hafnium silicate [I4₁/amd] by r2SCAN (remark: without LO-TO splitting) → highest phonon wavenumber at q = 0 (without LO–TO splitting) 1026 1/cm; vs experimental value: highest zone-centre phonon 1022 cm⁻¹ (powder, Raman spectroscopy)
silver ditungstate [P1̄] by r2SCAN → mean vibrational wavenumber of the Ag sublattice 92 1/cm, mean vibrational wavenumber of the W sublattice 192 1/cm, mean vibrational wavenumber of the O sublattice 456 1/cm
Y3MnGaS7 [P63] by r2SCAN → mean Y on-site force constant 113 N/m, mean Mn on-site force constant 83 N/m, mean Ga on-site force constant 197 N/m, mean S on-site force constant 120 N/m
Sn₂BaIF₅ [Pmma] by r2SCAN (remark: has imaginary modes; without LO-TO splitting) → highest phonon wavenumber at q = 0 (without LO–TO splitting) 462 1/cm
MoAl4 [Cm], at 600 K by r2SCAN (remark: metallic, and in good metals electrons carry most of the heat; the lattice part leaves out scattering by electrons, so may be too high) → lattice thermal conductivity κL in the a direction 2.9 W m-1 K-1, phonon thermal conductivity along b 1.7 W m-1 K-1, κph ∥ c 2.4 W m-1 K-1
Y₆TeO₁₂ [R3̄], free carriers (electrons) by r2SCAN+SOC → S at carrier concentration 1e+18 cm⁻³ and T = 600 K -573 uV/K, S at carrier concentration 1e+19 cm⁻³ and T = 600 K -376 uV/K, S at carrier concentration 1e+20 cm⁻³ and T = 600 K -190 uV/K, S at carrier concentration 1e+21 cm⁻³ and T = 600 K -61 uV/K
Ga2GeS [I-42d], holes by HSE06+SOC → S at carrier concentration 1e+18 cm⁻³ and T = 600 K 719 uV/K, S at carrier concentration 1e+19 cm⁻³ and T = 600 K 521 uV/K, S at carrier concentration 1e+20 cm⁻³ and T = 600 K 327 uV/K, S at carrier concentration 1e+21 cm⁻³ and T = 600 K 148 uV/K
MnGaSe3 [Cmc21], at 300 K by r2SCAN+rVV10 → frequency below which phonons contribute 50% of κL 48 1/cm, frequency below which phonons contribute 90% of κL 96 1/cm
BaPtSb [P-6m2] by r2SCAN → resistivity ρ at 300 K 43.0 μΩ cm
YCuO3 [Pnma] by r2SCAN → Y root mean square displacement (1D RMSD) at 0 K 0.035 Å, Cu root mean square displacement (1D RMSD) at 0 K 0.037 Å, O root mean square displacement (1D RMSD) at 0 K 0.054 Å
NdHF₁₀B₂ [P2₁/m], 3d core orbital of neodymium, reference: fcc neodymium, in space group 225 by r2SCAN → BE shift -0.12 eV, initial-state contribution to the binding energy shift -4.00 eV, final-state contribution to the core-level shift 3.88 eV
AgZnInTe3 [Cm] by HSE06+SOC → intrinsic σ/τ at 600 K 0.00054 ×10¹⁸ per Ω m s, intrinsic σ/τ at 900 K 0.017 ×10¹⁸ per Ω m s
CrB-type AlZr [Cmcm] by r2SCAN → ħω_p,a 6.0 eV, ħω_p,b 3.3 eV, Drude plasma energy ħω_p in the c direction 3.5 eV
NbNaKOF₅ [P4/nmm] by r2SCAN → strongest IR peak position 546 1/cm, IR intensity of the most intense mode 967 km/mol, ΣI_IR 2424 km/mol, highest infrared-active longitudinal optical mode frequency 1012 1/cm
inverse spinel magnesium gallate [P4₁22] by r2SCAN (remark: signs depend on the cell's orientation) → ionic Pockels coefficient r41 0.02 pm/V
lead sulfide [Pnma], free carriers (electrons) by PBEsol on HSE06 bands+SOC → drift mobility μd at room temperature 110 cm²/(V s), weighted mobility (T = 300 K) 45 cm²/(V s), diffusivity at room temperature 2.8 cm²/s, τm(300 K) 21 fs, conductivity effective mass at room temperature 0.33 m0, multivalley density of states effective mass (300 K) 0.54 m0
BaDy2PdO5 [P4/mbm] by r2SCAN → highest phonon frequency ω_max 716 1/cm, phonon band centre 280 1/cm, equivalent Debye temperature for the first phonon frequency moment 538 K, largest gap in the phonon spectrum 126 1/cm, ZPVE 52.1 meV/atom, specific isochoric heat capacity cv at T = 298 K 0.289 J g⁻¹ K⁻¹
K2PdBr4 [P4/mmm], electrons by r2SCAN+SOC → (S²σ/τ)_max at room temperature 7.5 ×10¹⁰ W/(m K² s), (S²σ/τ)_max at T = 600 K 20 ×10¹⁰ W/(m K² s), (S²σ/τ)_max at T = 900 K 29 ×10¹⁰ W/(m K² s)
laurionite-type barium hydroxide iodide, free carriers (electrons) by HSE06+SOC → (S²σ/τ)_max at room temperature 5.6 ×10¹⁰ W/(m K² s), (S²σ/τ)_max at T = 600 K 16 ×10¹⁰ W/(m K² s), (S²σ/τ)_max at T = 900 K 28 ×10¹⁰ W/(m K² s)
Mg2Si5N8 [Cc] by r2SCAN → C11 321 GPa, C12 107 GPa, C13 89.9 GPa, C22 313 GPa, C23 75.8 GPa, C33 315 GPa
Be₂BO₃F [R3̄c] by r2SCAN → ΔE_hull 0.0 meV/atom, atomisation energy per atom 6.32 eV atom⁻¹, mass density 2.24 g/cm3
CoGeTe₃ [R3̄] by r2SCAN+rVV10 (remark: without LO-TO splitting) → highest phonon wavenumber at q = 0 (without LO–TO splitting) 276 1/cm
B2 ScPt [Pm-3m] by r2SCAN → mean Sc on-site force constant 115 N/m, mean Pt on-site force constant 43 N/m
Pd5Cu5B2 [F-43m] by r2SCAN → Pd root mean square displacement (1D RMSD) at 298 K 0.077 Å, Cu root mean square displacement (1D RMSD) at 298 K 0.089 Å, B root mean square displacement (1D RMSD) at 298 K 0.092 Å
Hf2Te [C2/m], at 300 K by r2SCAN → frequency at which the normalised accumulated lattice thermal conductivity for 100 nm crystallites reaches 50% 49 1/cm, frequency at which the normalised accumulated lattice thermal conductivity for 100 nm crystallites reaches 90% 113 1/cm
InZnON [Pmc2₁], temp. 600 K by r2SCAN → lattice contribution to the thermal conductivity along a within one grain of size 100 nm 9.0 W m-1 K-1, grain-interior phonon thermal conductivity parallel to b at 100 nm grain size 5.9 W m-1 K-1, grain-interior phonon thermal conductivity parallel to c at 100 nm grain size 6.8 W m-1 K-1
Cu₃RbSe₂ [P3̄m1] by r2SCAN+rVV10 → highest phonon frequency ω_max 346 1/cm, highest zone-center longitudinal optical phonon frequency 345 1/cm, phonon band centre 131 1/cm, equivalent Debye temperature for the first phonon frequency moment 250 K, largest gap in the phonon spectrum 43 1/cm, ZPVE 24.3 meV/atom
ZrHfON₂ [I4mm], temp. 300 K by r2SCAN → phonon thermal conductivity 21 W m-1 K-1, lattice thermal conductivity without isotope scattering 21 W m-1 K-1, κph with boundary scattering for 100 nm grains 10 W m-1 K-1, thermal diffusivity of the lattice 12 mm²/s, constant-volume volumetric heat capacity ρc_v 1.77 MJ/(m³ K), heat-capacity-weighted anharmonic linewidth (% of frequency) 1.6
Nb2Rh2GaSb [I-42d], holes by r2SCAN+SOC (remark: The undoped crystal's own electrons and holes change the coefficient by 10 μV/K or more up to 10¹⁸ per cm³ at 600 K and up to 10¹⁹ at 900 K, and the second set's often at heavier doping and lower temperature too. Those values, of which some even have their sign reversed, hang on the gap, and on giving electrons and holes the same relaxation time. HSE06 gives these bands a gap of 0.91 eV) → S at carrier concentration 1e+18 cm⁻³ and T = 300 K 479 uV/K, S at carrier concentration 1e+19 cm⁻³ and T = 300 K 284 uV/K, S at carrier concentration 1e+20 cm⁻³ and T = 300 K 118 uV/K, S at carrier concentration 1e+21 cm⁻³ and T = 300 K 56 uV/K
Cr₄InNiSe₈ [F4̄3m], temp. 300 K by r2SCAN → cubic anharmonicity of the forces at classical thermal amplitudes as a percentage of the harmonic term 18, percentage contribution of four-phonon processes to the scattering of heat-carrying phonons 7, tunnelling contribution as a percentage of thermal conductivity 2
Ir₂RhMg [Imm2] by PBEsol+SOC → Tc assuming an effective Coulomb repulsion μ* of 0.10 0.00 K, Tc assuming an effective Coulomb repulsion μ* of 0.16 0.00 K
diplatinum silicide [I4/mmm] by PBEsol+SOC → ħω_p,a 5.7 eV, Drude plasma energy ħω_p in the c direction 8.2 eV